B2 AlCo, at 6 GPa; DFT-PBEsol (remark: without LO-TO splitting); top optical phonon 359 cm-1
CoO2Pt delafossite, +1.5% biaxial strain in the (0001) plane; DFT-r2SCAN; energy relative to the unstrained cell 6.804 meV/atom; mean in-plane stress, positive in tension 6.837 GPa
ilmenite-type GeMgO3; DFT (LDA); hole mass (harmonic mean over directions) 1.951 m_e
IrRu5 (#187); PET-MAD-S 1.6 (machine-learned potential); volume 13.7 Å³/atom
B1 HfN, +2.4% biaxial strain in the (110) plane; DFT-PBEsol; electron-phonon coupling constant λ 0.764; electrons' mean free path at 300 K 5.493 nm
zinc-blende GaSb (F-43m), +1.2% biaxial strain in the (001) plane; DFT-PBEsol; transverse speed of sound in a polycrystal 2.361 km/s; elastic Debye temperature 254.1 K; vs expt.: GaSb (F-43m): Debye temperature 269 K (from the low-temperature elastic constants, on a single crystal); unstrained GaSb (F-43m): transverse speed of sound 2.52 km/s
ordered Zr0.25Ti0.75N (#221); DFT-PBEsol; electron-phonon coupling constant λ 0.773; electrons' mean free path at 300 K 3.571 nm
MoTi2 (#164); DFT-PBEsol; volume 15.7 Å³/atom
rock-salt TeZn; DFT-PBEsol; density 7.108 g/cm³; mean distance to the nearest neighbour 2.825 Å; lattice constant a 5.650 Å; shortest distance from Zn to another atom 2.825 Å; vs expt.: TeZn (cubic, F-43m): density 5.51 g/cm³ (298 K)
GaNbRhRu (#99); PET-OMat-S (machine-learned potential); bulk modulus 203 GPa
A15 Ti3Hg (Pm-3n); RPBE; density of states within about 0.2 eV of the Fermi level 0.919 states/eV per atom
Pt2Si2Zr (#139); PET-OMAD-S (machine-learned potential); lowest optical phonon at the zone centre (negative if imaginary) 67.91 cm⁻¹
rock-salt TiC (Fm-3m); vdW-DF-cx; volume 10.0 Å³/atom; vs expt.: volume 10.13 Å³/atom (diffraction)
Al (#225); DFT-PBE (remark: doubtful); shear modulus (Hill average) 28.08 GPa; Young's modulus (Hill average) 75.27 GPa; Poisson's ratio (Hill average) 0.340; longitudinal speed of sound in a polycrystal 6.530 km/s; transverse speed of sound in a polycrystal 3.212 km/s; elastic Debye temperature 422.1 K; vs expt.: shear modulus 26.2 GPa (fcc), Young's modulus 69 GPa (wire), Poisson's ratio 0.33 (fcc), longitudinal speed of sound 6.35 km/s (commercial purity 1100-O), transverse speed of sound 3.08 km/s (293 K, isotropic solid), Debye temperature 398 K (representative value)
ceria (CeO2) (#225), +2% uniaxial strain along [111]; DFT-PBEsol; volume 13.2 Å³/atom; vs expt.: unstrained CeO2 (Fm-3m): volume 13.19 Å³/atom (295 K, diffraction)
Li2NaSb (#225); DFT-PBEsol; energy of formation -0.59 eV/atom